When a Hf dopant on a Ti site (12-fold site) in Ti₃Rh₅ (No. 55) (doped with 16.7% hafnium) is calculated with PBEsol, the electronic density of states near the Fermi level (within about 0.4 eV) is 0.530 states/eV per atom.

When a (001)-oriented bct In surface (d_slab = 10.8 Å) is calculated with PBE (remark: doubtful), the electronic density of states near the Fermi level (within about 0.2 eV) is 0.612 states/eV per atom.

We ran PBE on a (100)-oriented W₂MoSi₆ surface (No. 12) (d_slab = 15.7 Å) and found that its vacuum work function is 4.48 eV.

When monoclinic GaAlO₃ (No. 12) is calculated with HSE06@PBE, the computed band gap is 5.04 eV. Experimentally, GaAlO3 (alloy, R-3c) has a band gap of 6.45 eV (film, XPS energy-loss onset).

When an isolated sheet of NbW₃Te₆S₂ is calculated with PBEsol, the formation energy per atom is -0.35 eV per atom.

We ran r2SCAN on a N dopant on an O site in thenardite (Na₂SO₄) (on 1 of 16 sublattice sites) and found that its substitution energy is 4.96 eV.

We ran r2SCAN on a (010)-oriented InGaAl₂Sb₄ surface (No. 8) (d_slab = 4.4 Å) and found that its CBM depth below vacuum is 3.72 eV.

We ran PET-MAD-S 1.6 (machine-learned potential) on GeSi₂ (No. 156) and found that its V/N is 21.0 Å^3/atom.

When SnGe (F-43m) is calculated with PBEsol (remark: doubtful), the electronic density of states near the Fermi level (within about 0.2 eV) is 0.047 states/eV per atom.

When a Zn dopant on a B site in cristobalite-type BPO₄ (doped with 12.5% zinc) is calculated with PBEsol, the total spin magnetic moment of the cell is 1 μB and the maximum atom-resolved spin moment is 0.128 μB.

We ran PBEsol on RbGdSe₂ (No. 166) and found that its formation energy per atom is -1.75 eV per atom.

When a P dopant on a S site (site 2 of 2) in Li₂In₂SeS₃ (No. 5) (doped with 8.33% phosphorus) is calculated with r2SCAN+D4, the total spin magnetic moment of the cell is 1 μB and the maximum atom-resolved spin moment is 0.444 μB.

When MgCd2Zn3S3Se3 (P31m) is calculated with PBE+D3(BJ)+U, the V/N is 23.0 Å^3/atom.

When a sheet of VCrO2Cl2 (Pmm2) (2 layers) is calculated with LDA+U, the maximum atom-resolved spin moment is 2.944 μB.

We ran PW91 on the (001) surface of Cs2CdF4 (I4/mmm) (7.4 Å film) (remark: doubtful: it includes the strain energy of another functional's geometry) and found that its surface energy per unit area is 0.11 J/m^2.

We ran PBEsol+D3 on Na2MgCl4 (Pbam) (remark: doubtful: it includes the strain energy of another functional's geometry) and found that its formation energy per atom is -2.12 eV per atom.

We ran PBEsol on an Al dopant on a Sn site (site 1 of 2) in SnGe₃ (No. 31) (on 1 of 8 sublattice sites) and found that its computed energy gap between occupied and unoccupied states is 0.000 eV.

We ran r2SCAN on a (100)-oriented MnP-type MoAs surface (d_slab = 6.1 Å) and found that its electronic density of states near the Fermi level (within about 0.2 eV) is 0.719 states/eV per atom.

When rock salt TiC (No. 225) is calculated with BLYP, the V/N is 10.5 Å^3/atom. Experimentally, it has a volume of 10.13 Å³/atom (diffraction).

When the (10-10) surface of CuH (P63mc) (9.8 Å film) is calculated with PBE, the CBM depth below vacuum is 3.80 eV.

We ran PET-OMat-S (machine-learned potential) on AlGa₅P₂As₄ (No. 1) and found that its Voigt–Reuss–Hill shear modulus is 41.32 GPa, its Young's modulus (Voigt–Reuss–Hill average) is 102.3 GPa, its highest Gamma-point phonon wavenumber of the calculated cell is 403.9 cm^-1, its energy relative to the composition-weighted average of Ga₃PAs₂ and Al₃PAs₂ in their Imm2 forms is 1.502 meV atom⁻¹, its Poisson's ratio (Voigt–Reuss–Hill average) is 0.238 and its Vickers hardness (empirical model) is 6.239 GPa.

We ran PBE+D3(BJ) on a (001)-oriented GeO₂ surface (No. 141) (d_slab = 13.7 Å) (remark: doubtful: it includes the strain energy of another functional's geometry) and found that its surface energy per unit area is 1.93 J/m^2.

We ran PBEsol on the (001) surface of Th2S3-type Ti2O3 (Pnma) (8.2 Å film) and found that its computed band gap is 0.00 eV. Measurements on bulk Ti2O3 (corundum, R-3c) find a band gap of 0.2 eV (approximate, semiconducting phase below 390 K).

When SrTa₂NbC₆ (No. 8) is calculated with PBE, the V/N is 12.6 Å^3/atom.

When Ag3Cr3Se2STe3 (Cm) is calculated with HSEsol, the magnetic moment is 0.75 μ_B/atom.

We ran PBEsol on the (10-10) surface of AuCuSn2 (P-3m1) (7.3 Å film) and found that its vacuum work function is 4.27 eV.

We ran HSE06 on a sheet of Bi2TeSe2 (C2/m) (1 layer) and found that its CBM depth below vacuum is 4.57 eV.

When HgIn (No. 166) (ε_biaxial = +2.4%, strain plane (0001)) is calculated with PBEsol+D3(BJ), the electronic density of states near the Fermi level (within about 0.4 eV) is 0.424 states/eV per atom.

When a neutral Ti vacancy (next to 4 C and 2 N) in Ti2CN (P4/mmm) (under +1% of biaxial strain in the (001) plane, 32-atom cell) is calculated with LDA, the electronic density of states near the Fermi level (within about 0.4 eV) is 0.283 states/eV per atom.

When a (11-20)-oriented WC-type NbN surface (d_slab = 4.4 Å) is calculated with PBEsol, the vacuum work function is 3.89 eV. In experiments on NbN (phase not stated), the work function is 3.92 eV.

We ran PBE0 on defect chalcopyrite CdAl₂Te₄ and found that its computed band gap is 2.98 eV.

When Se substituting for Cl in Ca2H2ClBr (P4mm) (1 in 4) is calculated with PBE+D4, the total spin magnetic moment of the cell is 0.926 μB and the maximum atom-resolved spin moment is 0.360 μB.